PET-OMAD-S (machine-learned potential) run on ordered Hf₀.₅Zr₀.₅SnSe₄ (space group C2/m) finished: E_form = -0.8 eV/atom
optB88-vdW run on Sn₂TiSiO₈ (space group P3m1) (remark: doubtful: it includes the strain energy of another functional's geometry) finished: E_form = -2.0 eV/atom
PET-MAD-S 1.6 (machine-learned potential) run on BiSb₃ (space group R3m) (remark: doubtful: it relaxed to a cell whose proportions differ from the given one's by over 8%) finished: E_form = 0.0 eV/atom
MACE-MPA-0 (machine-learned potential) run on Zn₂EuP₂ (space group P3̄m1) finished: E_form = -0.7 eV/atom
DFT (LDA) run on PdTiGe (space group P6̄2m) (remark: doubtful: it includes the strain energy of another functional's geometry) finished: E_form = -0.8 eV/atom
MACE-MPA-0+D3(BJ) (machine-learned potential) run on Zn₅MgO₆ (space group P31m) finished: E_form = -1.8 eV/atom
DFT (PBEsol) run on ordered ZrSnSe₀.₅S₃.₅, 2D sheet finished: E_form = -0.9 eV/atom
MACE-MPA-0 (machine-learned potential) run on Co4Cu5Si3 (space group P-43m) finished: E_form = 0.2 eV/atom
PBE+D3(BJ) run on InAg₃S₂ (space group Ibam) (remark: doubtful: it includes the strain energy of another functional's geometry) finished: E_form = 0.0 eV/atom
DFT (PBEsol) run on CoFe (space group P-6m2) (remark: not the ground state; doubtful: it includes the strain energy of another functional's geometry) finished: E_form = 0.1 eV/atom
DFT (PBE) run on Zr₂PbBaO₆ (space group Pmm2) finished: E_form = -2.9 eV/atom
MACE-MPA-0 (machine-learned potential) run on Zn₅BeO₆ (space group P31m) finished: E_form = -1.8 eV/atom
rev-vdW-DF2 run on WGeSi (space group I4mm) (remark: doubtful: it includes the strain energy of another functional's geometry) finished: E_form = 0.0 eV/atom
DFT (PBEsol) run on Ga₃AsP₂ (space group Cmc2₁) finished: E_form = -0.4 eV/atom
DFT (PBEsol) run on MoTiSi₂ (space group Pmn2₁) finished: E_form = -0.6 eV/atom
r²SCAN+D4 run on 3C-SiC (space group F4̄3m) (remark: doubtful: it includes the strain energy of another functional's geometry) finished: E_form = -0.4 eV/atom [measured: formation enthalpy = -65.3 kJ/mol (cubic, beta, 298.15 K)]
DFT (LDA) run on SnSiGe4N8 (space group C2/m) finished: E_form = -0.5 eV/atom
DFT (r2SCAN) run on NbScSe₄ (space group P2/m) (remark: doubtful: it includes the strain energy of another functional's geometry) finished: E_form = -1.3 eV/atom
revPBE run on InAgTe₂ (space group R3m) (remark: doubtful: it includes the strain energy of another functional's geometry) finished: E_form = 0.0 eV/atom [measured: InAgTe2 (I-42d): formation enthalpy = -115 kJ/mol (at 298 K, by electromotive force measurements)]
DFT (LDA) run on Ni₅Pt₄Fe₃ (space group Pmmm) (remark: doubtful: it includes the strain energy of another functional's geometry) finished: E_form = -0.1 eV/atom
PET-OMat-S+D3(BJ) (machine-learned potential) run on ordered AgAl₀.₇₅Ga₀.₂₅SeTe (space group C2) finished: E_form = -0.4 eV/atom
DFT (LDA) run on IrTiSi₂ (space group P2₁/m) (remark: doubtful: it includes the strain energy of another functional's geometry) finished: E_form = -0.7 eV/atom
AM05 run on Ga₂Co (space group P4/mmm) (remark: doubtful: it includes the strain energy of another functional's geometry) finished: E_form = -0.3 eV/atom
PBEsol+D3 run on ordered Cs₀.₂₅K₀.₇₅NaSe (space group P4̄3m) finished: E_form = -1.1 eV/atom
DFT (PBEsol) run on TaNbN2 (space group Imm2) finished: E_form = -1.3 eV/atom
DFT (LDA) run on BiIr2NbS8 (space group Pmn21) (remark: doubtful: it includes the strain energy of another functional's geometry) finished: E_form = -0.6 eV/atom
DFT (LDA) run on SnO₂ (space group P3₂21) finished: E_form = -1.5 eV/atom [measured: SnO2 (tetragonal, P42/mnm): formation enthalpy = -581 kJ/mol (293 K)]
DFT (LDA) run on beta-ZrNCl finished: E_form = -2.2 eV/atom
MACE-MPA-0 (machine-learned potential) run on Ca2CuO2Br2 (space group I4/mmm) (remark: doubtful: it includes the strain energy of another functional's geometry) finished: E_form = -2.0 eV/atom
DFT (r2SCAN) run on Al₃RuNi₂ (space group P3̄m1) (remark: doubtful: it includes the strain energy of another functional's geometry) finished: E_form = -0.7 eV/atom
DFT (r2SCAN) run on Sc₂PCl₃ (space group P4/mmm) (remark: doubtful: it includes the strain energy of another functional's geometry) finished: E_form = -1.9 eV/atom
DFT (PBEsol) run on AuPt (space group P6̄m2) finished: E_form = 0.1 eV/atom